Simulation summary

According to SevenNet-l3i5 (machine-learned potential), TiMo in Cmmm has an E_f of -0.2 eV per atom.
At the PBE+D3(BJ) level, TiPt2Se6 in P-3m1 shows a length of lattice vector a of 3.688 Å and a length of lattice vector c of 15.66 Å.
At the r²SCAN level, the (110) surface of rock-salt KCl in Fm-3m (6.6 Å film) shows an EA of 1.0 eV. Experiment gives KCl (Fm-3m) an electron affinity of 0.413 eV.
According to rev-vdW-DF2, an atomically thin sheet of Ge2SSe in Pmc21 (3 layers) has a cleavage energy E_cl of 0.5 J m-2.
According to PBE, In_Sn (site 1 of 2) in LiSbSn2O6 in R3 (1 in 6) has a substitution energy E_sub of 0.2 eV.
According to r²SCAN, a sheet of Hf2Zr2P4ICl3 (remark: doubtful: it includes the strain energy of another functional's geometry) has a mixing energy relative to isostructural HfZrP2Cl2 and HfZrP2I2 sheets of 1.514 meV/atom.
According to PBEsol, a neutral Te-on-S antisite in Hg4STe3 in Pmm2 (32-atom cell) has an average nearest-neighbor outward relaxation at the defect site of 0.209 Å and a maximum atomic displacement in the host lattice of 0.231 Å.
At the PBEsol level, the (11-20) LaAgO2 surface in R-3m (5.7 Å film) shows an EA of 1.7 eV.
According to PBEsol, the (11-20) surface of PbSn2Se3 in P-3m1 (8.5 Å film) has a computed band gap of 0.7 eV.
According to PBE, Sn_In in In2MnFeO6 in P-6m2 (1 in 6) (remark: not the ground state; doubtful) has a density of states within about 0.4 eV of the Fermi energy of 0.241 states/eV per atom and a DOS spin polarization near E_F of -50.85 %.
According to PBE, a sheet of YBiTe3 in R3m (1 layer) (remark: doubtful) has an EA of 4.8 eV.
According to PBE+D4, the (11-20) MgCdTe2 surface in R3m (9.2 Å film) has an EA of 3.6 eV.
According to HSE06, the (11-20) CuPt-ordered In2PAs surface in R3m (8.5 Å film) has a computed minimum direct energy gap of 1.766 eV.
According to PBEsol, M'-type YTaO4 has an E_f of -3.4 eV per atom. Experimentally, it has a formation enthalpy of -2067 kJ/mol (M' monoclinic, powder, 298 K, oxide melt solution calorimetry with literature oxide enthalpies).
According to PBEsol, zinc blende MgSe in F-43m has a length of lattice vector a of 5.936 Å.
According to r²SCAN, the (11-20) Al2PAs surface in R3m (3.9 Å film) has an EA of 3.7 eV.